First-principles data

hcp Ta [P63/mmc] by SevenNet-0 (machine-learned potential) -> V/N 19 Å³ per atom [experiment: Ta (P-421m): volume 18.44 Å³/atom (295 K, diffraction)]
maslovite (PtBiTe) by GGA-PBE -> V/N 26 Å³ per atom